Calculated properties

[DFT-PBE] GaN2Sc (space group R-3m), using the ScAlN2 cell parameters: compression modulus = 260 GPa
[MACE-MPA-0 (machine-learned potential)] IrNi6PdSi8 (space group Pm): compression modulus = 162 GPa
[PET-OMat-S (machine-learned potential)] CrCoAs (space group P4/nmm): compression modulus = 67 GPa
[PET-OMat-S (machine-learned potential)] MoO9Re2 (space group Cmmm): compression modulus = 140 GPa
[MACE-MPA-0 (machine-learned potential)] TiVCSi (space group R3m): compression modulus = 168 GPa
[PET-OMat-S (machine-learned potential)] GePt2Ru2Si3 (space group Pm): compression modulus = 188 GPa
[DFT-PBEsol] Sr (space group Fm-3m): compression modulus = 13 GPa [observed: bulk modulus = 12 GPa]
[SevenNet-l3i5 (machine-learned potential)] Cu2IrAg (space group C2/m): compression modulus = 157 GPa
[DFT-PBE] B3P2Sb (space group Imm2): compression modulus = 137 GPa
[PET-MAD-S 1.6 (machine-learned potential)] Al2NP (space group P4/mmm): compression modulus = 162 GPa
[DFT-PBE] As2Ga3N (space group P3m1): compression modulus = 73 GPa
[PET-OMAD-S+D3(BJ) (machine-learned potential)] In4S2SeTe (space group P3m1): compression modulus = 35 GPa
[DFT-r2SCAN] AlN (space group F-43m): compression modulus = 213 GPa [observed: AlN (wurtzite, P63mc): bulk modulus = 220 GPa]
[PET-MAD-S 1.6 (machine-learned potential)] CsRbBr2 (space group R-3m): compression modulus = 11 GPa
[MS2] wurtzite cadmium(II) telluride (space group P6_3mc): compression modulus = 41 GPa [observed: CdTe (phase not stated): bulk modulus = 42.4 GPa (298 K, adiabatic, from measured elastic constants)]
[r2SCAN+D4] cubic cadmium(II) selenide (space group F-43m): compression modulus = 54 GPa [observed: CdSe (P63mc): bulk modulus = 53 GPa]